Computed values

GGA-PBEsol predicts that sphalerite (zinc(II) sulfide) has a lattice constant a of 5.351 Å, a density of 4.224 g/cm³, a mean distance to the nearest neighbour of 2.317 Å and a shortest distance between two atoms of 2.317 Å. Experiment gives it a = 5.41 Å (cubic, 300 K) and a density of 4.088 g/cm³ (cubic, single crystal, 298 K). GGA-PBEsol predicts that ordered ScGa0.5Al0.5O3 in R3 has a lattice constant a of 5.123 Å and a lattice constant c of 13.47 Å. GGA-PBEsol gives Sb substituting for Mg in MgZnSi2O6 in R3 (1 in 4) a lattice constant a of 4.770 Å, a lattice constant c of 14.49 Å, a mean distance from the doped site to its 6 nearest neighbours of 2.309 Å and a change in volume per atom of 6.509 %. GGA-PBE predicts that carbon on the nitrogen site (site 4 of 4) in TaMoN2 in P3m1 (25% C doping) has a lattice constant a of 2.920 Å, a lattice constant c of 11.56 Å, a mean distance from the doped site to its 6 nearest neighbours of 2.211 Å and a change in volume per atom of 1.361 %. GGA-PBE gives tin on the indium site in InGaAlP3 in P3m1 (site fraction 1/4) a lattice constant a of 4.009 Å, a lattice constant c of 9.807 Å, a mean distance from the doped site to its 4 nearest neighbours of 2.542 Å and a change in volume per atom of 0.494 %. GGA-PBE gives silver on the mercury site in cinnabar-type mercuric telluride (site fraction 1/12) a lattice constant a of 4.683 Å, a lattice constant c of 10.35 Å, a mean distance from the doped site to its 2 nearest neighbours of 2.759 Å and a change in volume per atom of -3.929 %. GGA-PBE gives delafossite PdCoO2 in R-3m a lattice constant a of 2.861 Å and a lattice constant c of 17.85 Å. Experimentally, PdCoO2 (R-3m) has a = 2.83, c = 17.73 Å (3R delafossite, 300 K). GGA-PBE predicts that CuInO2 (copper indium oxide) in R3m has a lattice constant a of 3.476 Å, a lattice constant c of 16.37 Å, a density of 6.119 g/cm³, a mean distance to the nearest neighbour of 2.077 Å and a shortest distance between two atoms of 2.025 Å. GGA-PBEsol gives wurtzite cadmium(II) sulfide a lattice constant a of 4.124 Å, a lattice constant c of 6.710 Å, a density of 4.855 g/cm³, a mean distance to the nearest neighbour of 2.521 Å and a mean distance from S to its 4 nearest neighbours of 2.522 Å. Experimentally, CdS (P63mc) has a = 4.13, c = 6.69 Å (wurtzite) and a density of 4.82 g/cm³ (300 K). GGA-PBEsol predicts that B1 titanium monocarbide has a lattice constant a of 4.298 Å. Experiment gives it a = 4.32 Å. GGA-PBE predicts that In3AlN2P2 in Cmm2 has a lattice constant a of 7.469 Å, a lattice constant b of 7.691 Å and a lattice constant c of 5.334 Å. GGA-PBE predicts that ordered Ge1.5Si1.5N4 in P-6 has a lattice constant a of 7.886 Å and a lattice constant c of 3.015 Å.